DFT results

crystal  space group  system  functional  remark  result  measured
AlGa₃N₃P  P3m1, No. 156  -  PBE  -  N(E) within ~0.2 eV of E_F 0.051 states/eV per atom  -
Pd₂BaSb₂  P4/mmm, No. 123  biaxially strained by -1% in the (001) plane  r2SCAN  -  N(E) within ~0.2 eV of E_F 0.416 states/eV per atom; elastic strain energy 1.829 meV atom⁻¹; direction-averaged in-plane stress σ_ip (positive for tension) -1.111 GPa  -
MoWTi₂Si₄  Pmm2, No. 25  +3% (001) biaxial strain, out-of-plane dimension fixed  r2SCAN  -  N(E) within ~0.2 eV of E_F 0.394 states/eV per atom  -
Ti2WNbRu4  Pmmm  -  r2SCAN  -  N(E) within ~0.2 eV of E_F 0.783 states/eV per atom  -
In₂Ni₃Cu  P-6m2, No. 187  -  PBE  -  N(E) within ~0.2 eV of E_F 0.495 states/eV per atom  -
TiTaN  P4/nmm, No. 129  -  PBE  -  N(E) within ~0.2 eV of E_F 0.967 states/eV per atom  -
TiCoNi2Al2  Amm2  +1.6% uniaxial strain along [010]  r2SCAN  -  N(E) within ~0.2 eV of E_F 0.650 states/eV per atom; elastic strain energy 2.074 meV atom⁻¹; applied uniaxial stress (σ > 0 for tension) 3.377 GPa  -
ordered Si₀.₅Ge₀.₃Sn₀.₂  R3m, No. 160  -  LDA  -  N(E) within ~0.2 eV of E_F 0.143 states/eV per atom; G_Hill 36.16 GPa; isotropic Young's modulus in the Voigt–Reuss–Hill (VRH) scheme 92.85 GPa; stiffness matrix element C11 116.0 GPa; stiffness matrix element C12 41.15 GPa; stiffness matrix element C13 47.45 GPa  -
OsSr₂NaS₆  Fm-3m, No. 225  -  PW91  -  N(E) within ~0.2 eV of E_F 0.892 states/eV per atom  -
Nb₂HfO₆  C2, No. 5  lattice parameters set to HfTi₂O₆ values  revPBE  -  N(E) within ~0.2 eV of E_F 0.612 states/eV per atom  -
MoTi₂NbN₄  P4/mmm, No. 123  -  AM05  -  N(E) within ~0.2 eV of E_F 0.531 states/eV per atom  -
Ba2NbRuO6  Fm-3m  -  PBEsol  -  N(E) within ~0.2 eV of E_F 0.396 states/eV per atom; DOS spin polarization near E_F -56.16 %; maximum local spin moment 0.599 μB  -
ZrTiV2N4  P2/m  -  revPBE  doubtful  N(E) within ~0.2 eV of E_F 0.537 states/eV per atom  -
CrW₂Ta₂Ti  C2/m, No. 12  ε_[100] = +3.6%, uniaxial  PBEsol  -  N(E) within ~0.2 eV of E_F 0.448 states/eV per atom; elastic strain energy 16.74 meV atom⁻¹; applied uniaxial stress (σ > 0 for tension) 9.350 GPa  -
NbTiSr₂O₆  P4/mmm, No. 123  biaxially strained by +1.5% in the (001) plane  PBEsol  -  N(E) within ~0.2 eV of E_F 0.202 states/eV per atom; elastic strain energy 6.547 meV atom⁻¹; direction-averaged in-plane stress σ_ip (positive for tension) 5.686 GPa  -
rhombohedral Bi  R-3m, No. 166  at a pressure of 1.5 GPa  PW91  doubtful  N(E) within ~0.2 eV of E_F 0.063 states/eV per atom  -
Hf3VAlSi3  Pm  +1.2% uniaxial strain along [010]  PBE  -  N(E) within ~0.2 eV of E_F 0.331 states/eV per atom  -
hexagonal Fe₂P  -  ferromagnetic  PBEsol  -  N(E) within ~0.2 eV of E_F 1.138 states/eV per atom; DOS spin polarization near E_F -43.26 %; maximum local spin moment 2.063 μB  Fe2P (P-62m): ordered moment = 0.92 μB (single crystal, for Fe, 77 K, polarized neutron diffraction at liquid-nitrogen temperature)
Mo₂GeC  P-4m2, No. 115  -  PBEsol  -  N(E) within ~0.2 eV of E_F 0.603 states/eV per atom; mean Fermi speed 3.971 10⁵ m/s  -
Tl₂SbBi  P4/mmm, No. 123  -  PBE  -  N(E) within ~0.2 eV of E_F 0.492 states/eV per atom; mean Fermi speed 6.464 10⁵ m/s  -
NiPt₃GeSi₃  Pm, No. 6  ε_[001] = +2%, uniaxial  r2SCAN  -  N(E) within ~0.2 eV of E_F 0.289 states/eV per atom; elastic strain energy 3.427 meV atom⁻¹; applied uniaxial stress (σ > 0 for tension) 3.607 GPa  -
PdCo  P-6m2, No. 187  ε_[11-20] = +1.2%, uniaxial  RPBE  -  N(E) within ~0.2 eV of E_F 0.995 states/eV per atom; mean Fermi speed 3.385 10⁵ m/s; DOS spin polarization near E_F -73.17 %; maximum local spin moment 1.967 μB  unstrained PdCo (phase not stated): ordered moment = 2 μB (for Co, neutron diffraction)
NiCrAs  P-62m, No. 189  +6.75% [11-20]/[1-100] shear strain  PBEsol  -  N(E) within ~0.2 eV of E_F 0.536 states/eV per atom; DOS spin polarization near E_F 40.82 %; maximum local spin moment 2.797 μB; elastic strain energy 10.93 meV atom⁻¹; shear stress 4.234 GPa  unstrained NiCrAs (P-62m): ordered moment = 1.25 μB (powder, for Cr, neutron diffraction)
SnZrTe₄  P-3m1, No. 164  -  r2SCAN  -  N(E) within ~0.2 eV of E_F 0.287 states/eV per atom  -